Relaxed structures from a DFT study of As on Hf's site in HfO2 (P21/c)

They can include metastable forms, forms that only their symmetry keeps from distorting, and reference structures, such as a clean host or a free molecule. Many lattices were held, and may come from another functional.

A supercell with the defect (1 As, 23 Hf and 48 O atoms, charge +1), relaxed in r2SCAN:
72
Lattice="5.95 -5.1583 -5.2013 5.95 5.1583 -5.2013 9.3195 0 5.1823" pbc="T T T"
As 12.909 0.137 -8.674
O 11.401 1.177 -8.109
O 11.817 -1.289 -7.651
O 13.517 0.792 -7.049
O 8.494 0.902 -7.008
Hf 10.138 -0.277 -6.688
Hf 15.301 -0.227 -6.679
Hf 7.318 2.356 -6.307
O 14.085 -1.707 -5.991
O 8.968 3.48 -5.967
O 8.927 -1.739 -5.92
O 10.794 1.263 -5.396
O 15.876 1.249 -5.313
O 11.242 -1.282 -5.067
O 6.183 -1.169 -5.097
O 16.417 -1.247 -5.097
O 6.217 4.282 -4.869
O 13.116 1.675 -4.457
O 8.027 1.704 -4.405
O 7.804 -3.651 -4.348
Hf 9.676 -2.401 -4.086
Hf 14.827 -2.363 -4.134
Hf 9.724 2.783 -4.139
Hf 14.795 2.805 -4.098
Hf 6.833 0.234 -3.68
Hf 11.938 0.205 -3.708
Hf 17.03 0.218 -3.693
O 8.501 -0.919 -3.384
O 13.634 -0.887 -3.394
O 8.464 4.292 -3.37
O 18.708 -0.925 -3.333
O 10.376 1.307 -2.766
O 10.307 -3.854 -2.716
O 15.487 1.32 -2.73
O 5.285 1.354 -2.699
O 5.743 -1.373 -2.498
O 10.832 -1.345 -2.502
O 15.935 -1.333 -2.502
O 10.807 3.822 -2.511
O 12.706 0.927 -1.862
O 12.609 -4.281 -1.834
O 2.501 0.892 -1.813
O 7.587 0.859 -1.794
Hf 4.19 -0.213 -1.529
Hf 9.298 -0.215 -1.525
Hf 14.381 -0.191 -1.53
Hf 6.426 -2.779 -1.109
Hf 11.488 -2.775 -1.076
Hf 16.533 -2.825 -1.132
Hf 6.431 2.348 -1.055
Hf 11.548 2.371 -1.094
O 8.126 -1.734 -0.813
O 13.119 -1.595 -0.781
O 13.281 3.495 -0.772
O 14.826 -3.646 -0.398
O 9.986 1.267 -0.172
O 4.827 1.244 -0.098
O 15.051 1.365 -0.137
O 5.348 -1.271 0.099
O 10.393 -1.253 0.132
O 12.254 -3.465 0.783
O 7.164 1.698 0.797
O 12.296 1.711 0.765
Hf 13.979 -2.376 1.01
Hf 13.983 2.846 1.085
Hf 5.965 0.217 1.499
Hf 11.11 0.219 1.484
O 7.661 -0.874 1.798
O 12.774 -0.893 1.806
O 9.538 1.305 2.389
O 9.972 -1.321 2.775
Hf 8.419 -0.118 3.673

A supercell with the defect (1 As, 47 Hf and 96 O atoms, charge +1), relaxed in r2SCAN:
144
Lattice="-4.2297 10.3166 -5.1886 -4.2297 -10.3166 -5.1886 -6.8102 0 10.3962" pbc="T T T"
As -7.448 0.129 -8.65
O -8.95 1.19 -8.088
O -8.516 -1.27 -7.659
O -6.816 -4.256 -6.991
O -6.839 0.798 -7.02
Hf -10.208 -0.227 -6.7
Hf -7.98 2.383 -6.283
Hf -7.972 -2.789 -6.235
O -6.265 -1.702 -5.962
O -6.274 3.424 -6.005
O -4.672 -8.824 -5.554
O -9.549 1.275 -5.376
O -4.478 -3.887 -5.296
O -4.483 1.261 -5.299
O -4.45 6.492 -5.3
O -9.077 -1.243 -5.073
O -7.249 -3.438 -4.366
O -7.25 1.706 -4.41
O -7.234 6.907 -4.359
Hf -5.529 -7.537 -4.166
Hf -10.634 -2.373 -4.097
Hf -5.532 -2.366 -4.085
Hf -5.551 2.813 -4.1
Hf -5.519 8.007 -4.09
Hf -8.419 -4.951 -3.662
Hf -3.348 -4.944 -3.672
Hf -8.416 0.213 -3.675
Hf -3.344 0.231 -3.665
Hf -8.431 5.394 -3.665
Hf -3.345 5.401 -3.663
O -6.717 -6.022 -3.388
O -11.811 -0.886 -3.378
O -6.708 -0.86 -3.386
O -6.721 4.309 -3.401
O -9.996 -3.832 -2.686
O -4.887 -3.836 -2.69
O -9.987 1.325 -2.726
O -4.928 1.35 -2.705
O -4.906 6.542 -2.683
O -4.441 -6.54 -2.486
O -9.496 -1.329 -2.475
O -4.4 -1.326 -2.468
O -9.512 3.834 -2.465
O -4.422 3.863 -2.483
O -7.688 -4.288 -1.776
O -2.595 -4.3 -1.769
O -12.777 0.874 -1.796
O -7.695 0.865 -1.785
O -2.649 0.87 -1.797
O -7.696 6.032 -1.78
Hf -5.979 -5.371 -1.515
Hf -11.07 -0.207 -1.514
Hf -5.974 -0.21 -1.502
Hf -5.986 4.961 -1.503
Hf -8.856 -2.787 -1.066
Hf -3.734 -2.778 -1.054
Hf -8.866 2.362 -1.074
Hf -3.791 2.391 -1.073
Hf -8.876 7.517 -1.064
O -7.159 -6.845 -0.777
O -12.232 -1.698 -0.774
O -7.141 -1.713 -0.787
O -1.965 -1.705 -0.785
O -7.164 3.454 -0.799
O -2.132 3.535 -0.789
O -7.149 8.611 -0.794
O -10.443 -3.891 -0.089
O -5.309 -3.895 -0.1
O -10.447 1.248 -0.099
O -5.347 1.258 -0.103
O -10.43 6.388 -0.097
O -5.324 6.413 -0.096
O -9.933 -6.397 0.113
O -4.828 -6.406 0.113
O -9.931 -1.249 0.129
O -4.826 -1.243 0.124
O -9.981 3.872 0.145
O -4.867 3.913 0.119
O -8.099 -8.625 0.786
O -8.118 -3.454 0.825
O -13.215 -3.41 0.821
O -8.132 1.716 0.814
O -3.034 1.718 0.797
O -8.125 6.867 0.815
O -13.41 1.502 0.872
Hf -6.404 -7.515 1.078
Hf -11.494 -2.374 1.084
Hf -6.403 -2.366 1.095
Hf -11.54 2.756 1.119
Hf -6.415 2.797 1.087
Hf -9.292 -4.949 1.533
Hf -9.289 0.217 1.519
Hf -4.2 0.228 1.519
Hf -9.304 5.361 1.51
O -7.603 -6.064 1.839
O -12.747 -0.853 1.846
O -7.586 -0.867 1.805
O -2.48 -0.871 1.826
O -12.705 4.242 1.839
O -7.587 4.296 1.801
O -10.847 -3.829 2.496
O -5.783 -3.837 2.503
O -10.88 1.307 2.501
O -5.756 1.325 2.487
O -10.858 6.47 2.492
O -10.389 -6.503 2.712
O -10.416 -1.335 2.712
O -5.275 -1.324 2.725
O -10.382 3.813 2.71
O -5.277 3.831 2.711
O -10.38 8.987 2.785
O -8.568 -4.326 3.435
O -8.573 0.855 3.418
O -3.411 0.906 3.378
O -8.555 6.031 3.405
Hf -11.932 -5.363 3.692
Hf -6.866 -5.412 3.714
Hf -11.869 -0.23 3.744
Hf -6.846 -0.218 3.689
Hf -6.826 4.947 3.678
Hf -11.919 4.961 3.695
Hf -9.784 -7.988 4.096
Hf -9.716 -2.809 4.132
Hf -9.72 2.375 4.123
Hf -4.626 2.366 4.11
Hf -9.676 7.513 4.104
O -8.011 -1.727 4.401
O -8.012 3.449 4.382
O -8.066 -6.919 4.48
O -6.188 1.257 5.06
O -10.793 -6.368 5.311
O -5.718 -1.261 5.332
O -10.769 -1.247 5.328
O -10.807 3.95 5.313
O -10.76 9.431 5.517
O -8.981 -3.453 6.023
O -8.998 1.743 6.012
Hf -7.281 -2.352 6.309
Hf -7.273 2.807 6.266
Hf -5.048 0.214 6.701
O -8.435 -0.836 6.99
O -8.444 4.318 6.982
O -6.603 1.311 7.609
Hf -7.707 -0.122 8.886

A supercell with the defect (1 As, 23 Hf and 48 O atoms, charge +1), relaxed in HSE06:
72
Lattice="5.9533 -5.1465 -5.1997 5.9533 5.1465 -5.1997 9.3196 0 5.1751" pbc="T T T"
As 12.909 0.146 -8.674
O 11.417 1.178 -8.118
O 11.813 -1.276 -7.644
O 13.522 0.803 -7.062
O 8.508 0.912 -7.022
Hf 10.142 -0.274 -6.687
Hf 15.299 -0.22 -6.684
Hf 7.329 2.35 -6.311
O 14.08 -1.686 -5.98
O 8.965 3.487 -5.957
O 8.924 -1.722 -5.909
O 10.805 1.266 -5.398
O 15.887 1.253 -5.319
O 11.236 -1.275 -5.064
O 6.177 -1.158 -5.097
O 16.412 -1.24 -5.1
O 6.209 4.291 -4.851
O 13.127 1.667 -4.471
O 7.804 -3.65 -4.358
O 8.04 1.69 -4.422
Hf 9.677 -2.39 -4.087
Hf 14.829 -2.352 -4.139
Hf 9.722 2.784 -4.141
Hf 14.797 2.804 -4.102
Hf 6.838 0.24 -3.68
Hf 11.942 0.211 -3.708
Hf 17.037 0.221 -3.699
O 8.495 -0.924 -3.372
O 13.628 -0.891 -3.384
O 8.448 4.279 -3.362
O 18.706 -0.93 -3.326
O 10.386 1.309 -2.77
O 10.314 -3.842 -2.721
O 15.501 1.319 -2.738
O 5.295 1.355 -2.703
O 5.736 -1.363 -2.498
O 10.825 -1.335 -2.502
O 15.932 -1.323 -2.507
O 10.798 3.82 -2.514
O 12.617 -4.255 -1.851
O 12.716 0.943 -1.878
O 2.509 0.905 -1.825
O 7.597 0.877 -1.811
Hf 4.188 -0.208 -1.533
Hf 9.298 -0.209 -1.529
Hf 14.381 -0.185 -1.537
Hf 6.428 -2.767 -1.109
Hf 11.491 -2.763 -1.079
Hf 16.537 -2.813 -1.139
Hf 6.433 2.348 -1.057
Hf 11.552 2.373 -1.096
O 8.118 -1.711 -0.802
O 13.114 -1.573 -0.774
O 13.277 3.505 -0.764
O 14.829 -3.623 -0.415
O 9.996 1.271 -0.178
O 4.835 1.248 -0.102
O 15.062 1.375 -0.146
O 5.34 -1.265 0.098
O 10.386 -1.246 0.13
O 12.306 1.703 0.748
O 12.262 -3.463 0.764
O 7.172 1.687 0.78
Hf 13.979 -2.363 0.998
Hf 13.986 2.848 1.078
Hf 5.965 0.222 1.496
Hf 11.114 0.225 1.478
O 7.653 -0.877 1.806
O 12.766 -0.898 1.812
O 9.546 1.305 2.381
O 9.964 -1.312 2.774
Hf 8.415 -0.11 3.664

A supercell with the defect (1 As, 23 Hf and 48 O atoms, charge +1), relaxed in PBEsol:
72
Lattice="5.9388 -5.1564 -5.1834 5.9388 5.1564 -5.1834 9.2859 0 5.1461" pbc="T T T"
As 12.877 0.139 -8.644
O 11.362 1.195 -8.058
O 11.799 -1.281 -7.648
O 13.486 0.786 -7.006
O 8.459 0.892 -6.963
Hf 10.115 -0.271 -6.672
Hf 15.276 -0.227 -6.665
Hf 7.287 2.361 -6.278
O 14.061 -1.72 -6.001
O 8.956 3.466 -5.971
O 8.914 -1.746 -5.922
O 10.759 1.265 -5.369
O 15.827 1.252 -5.294
O 11.22 -1.274 -5.071
O 6.178 -1.171 -5.09
O 16.383 -1.239 -5.1
O 6.204 4.262 -4.886
O 7.992 1.733 -4.373
O 13.068 1.706 -4.432
O 7.789 -3.617 -4.327
Hf 9.653 -2.39 -4.081
Hf 14.794 -2.35 -4.136
Hf 9.706 2.79 -4.135
Hf 14.762 2.817 -4.1
Hf 6.806 0.244 -3.669
Hf 11.899 0.215 -3.706
Hf 16.974 0.233 -3.693
O 8.488 -0.889 -3.399
O 13.608 -0.857 -3.42
O 18.664 -0.894 -3.362
O 8.469 4.31 -3.378
O 10.341 1.317 -2.752
O 10.278 -3.841 -2.704
O 15.432 1.332 -2.724
O 5.263 1.37 -2.682
O 5.735 -1.362 -2.503
O 10.808 -1.341 -2.518
O 15.896 -1.327 -2.52
O 10.79 3.824 -2.523
O 12.654 0.903 -1.85
O 12.563 -4.3 -1.818
O 7.552 0.843 -1.776
O 2.484 0.879 -1.793
Hf 4.184 -0.209 -1.529
Hf 9.276 -0.214 -1.532
Hf 14.345 -0.193 -1.543
Hf 6.4 -2.776 -1.112
Hf 11.447 -2.775 -1.087
Hf 16.475 -2.824 -1.143
Hf 6.408 2.35 -1.057
Hf 11.506 2.367 -1.106
O 8.114 -1.748 -0.84
O 13.093 -1.616 -0.818
O 13.253 3.469 -0.812
O 14.782 -3.661 -0.39
O 9.946 1.269 -0.171
O 4.807 1.249 -0.096
O 14.995 1.351 -0.142
O 5.336 -1.259 0.08
O 10.369 -1.244 0.103
O 12.203 -3.434 0.784
O 7.131 1.727 0.804
O 12.243 1.736 0.763
Hf 13.938 -2.363 0.988
Hf 13.939 2.852 1.057
Hf 5.939 0.229 1.484
Hf 11.065 0.23 1.464
O 12.747 -0.859 1.757
O 7.648 -0.844 1.756
O 9.497 1.316 2.379
O 9.948 -1.314 2.729
Hf 8.394 -0.121 3.641
